DFT results

Compound & Symmetry & System & lab value & Theory & Remark & Result \\
\hline
Mg$_{2}$ScSn & #123 & - & - & r2SCAN meta-GGA & - & length of lattice vector a 4.356 Å; unit-cell parameter c 4.568 Å; theoretical density 4.066 g cm⁻³; mean nearest-neighbor separation 3.080 Å; shortest Mg–neighbor distance in the first coordination shell 3.080 Å; d$_{max}$ from Mg to its first coordination shell 3.156 Å \\
PbWO4 & I41/a & on the lattice of CaWO4 & unstrained PbWO4 (I41/a): optical gap = 4.3 eV (exciton peak from polarized reflectivity) & HSE06 hybrid DFT & - & computed min. direct gap 3.865 eV \\
SrCa$_{3}$Mg$_{2}$Se$_{6}$ & #5 & - & - & GGA-PBEsol & - & shear sound speed (polycrystalline) 2.827 km s⁻¹; Debye characteristic temperature from elastic data 322.0 K \\
SrCaCdTeO$_{6}$ & #8 & - & - & r2SCAN+D3(BJ)-ATM & - & average high-frequency dielectric constant 3.827; zero-frequency electronic refractive index (directional average) 1.956 \\
K$_{2}$PbBiSb & #46 & - & - & GGA-PBEsol & - & electronic density of states near the Fermi level (within about 0.4 eV) 0.517 states/eV per atom; frequency of the highest optical mode at Γ in the computed cell 145.1 cm^-1; enthalpy of mixing ΔH$_{mix}$ from the Ibam end members K$_{2}$PbSb$_{2}$ and K$_{2}$PbBi$_{2}$ 0.975 meV/atom \\
monoclinic WO$_{3}$ & #14 & -1% [100] uniaxial strain & - & PET-OMat-S (machine-learned potential) & without LO-TO splitting & highest Γ-point phonon frequency 1012 cm^-1 \\
Sn$_{3}$Sb$_{2}$ & #164 & - & - & GGA-PBEsol & - & enthalpy of formation 0.05 eV/atom \\
α-SnS & Pnma & -1.2% biaxial strain in the (010) plane & unstrained SnS (orthorhombic, Pnma): smallest direct gap = 1.3 eV (bulk) & MS-B86bl & - & computed min. direct gap 1.189 eV \\
GeCu$_{3}$ & #194 & - & - & MACE-MPA-0 (machine-learned potential) & - & enthalpy of formation 0.00 eV/atom \\
Sr$_{4}$Br$_{3}$Cl$_{5}$ & #6 & shear strain of +1.8% between the [100] and [010] directions & - & GGA-PBEsol & - & strain energy 0.297 meV/atom; τ 0.170 GPa \\
BeMg3SeTeS2 & Cm & -1.6% uniaxial strain along [010] & - & r2SCAN meta-GGA & - & length of lattice vector a 14.83 Å; cell length b 4.020 Å; unit-cell parameter c 7.087 Å; theoretical density 3.110 g cm⁻³; mean nearest-neighbor separation 2.343 Å; shortest Te–neighbor distance in the first coordination shell 2.470 Å \\
half-Heusler LuNiSb & F-43m & at 12 GPa & LuNiSb (F-43m) at ambient pressure: thermal conductivity = 5.9 W/(m K) (polycrystal, 300 K, less the electrons' part, laser flash) & GGA-PBEsol & - & lowest zone-center optical phonon frequency (negative if imaginary) 187.3 cm^-1; average lattice thermal conductivity at 300 K 21.46 W m⁻¹ K⁻¹; average κ$_{L}$ at 300 K (isotopically pure) 21.77 W m⁻¹ K⁻¹ \\
rock salt YN & - & under biaxial strain of +0.5% in the (001) plane & unstrained YN (Fm-3m): smallest direct gap = 1.45 eV (powder, optical absorption edge) & vdW-DF & - & computed min. direct gap 0.778 eV \\
MgTiF$_{6}$ & #12 & - & - & DD-RSH-CAM & - & computed energy gap 11.77 eV \\
BaMgBiH & #156 & - & - & GGA-PBEsol & - & hole conductivity effective mass (directional harmonic mean) 0.381 m_e; arithmetic mean of the Voigt and Reuss shear moduli 23.69 GPa; VRH Young's modulus 57.42 GPa; second-order elastic constant C$_{11}$ 83.52 GPa; second-order elastic constant C$_{12}$ 27.44 GPa \\
CoIn$_{4}$ & #221 & - & - & SCAN & - & electronic density of states near the Fermi level (within about 0.2 eV) 0.408 states/eV per atom \\
ScAg$_{3}$As$_{2}$O$_{8}$ & #12 & +2% [010] uniaxial strain & - & TM & - & cell volume per atom 13.5 Å³ per atom \\
NaAlSi & #187 & - & NaAlSi (P4/nmm): volume = 21.03 Å³/atom (diffraction) & HSE06 hybrid DFT & - & cell volume per atom 24.1 Å³ per atom \\
PdAuZn & #107 & - & - & SOGGA11 & - & enthalpy of formation -0.33 eV/atom \\
HfRuRhGa & #216 & - & - & r2SCAN meta-GGA & - & lowest zone-center optical phonon frequency (negative if imaginary) 174.3 cm^-1 \\
Mg6SO3Se2 & P1 & - & - & GGA-PBEsol & - & cell volume per atom 17.2 Å³ per atom \\
CdAl2GeSbAs3 & Cm & - & - & WC & - & hole conductivity effective mass (directional harmonic mean) 0.118 m_e \\
YPt5Te & P4/mmm & - & - & r2SCAN+SOC & - & cell volume per atom 18.4 Å³ per atom \\
Ta4WRu & P4/mmm & - & - & TPSS & - & electronic density of states near the Fermi level (within about 0.2 eV) 0.506 states/eV per atom \\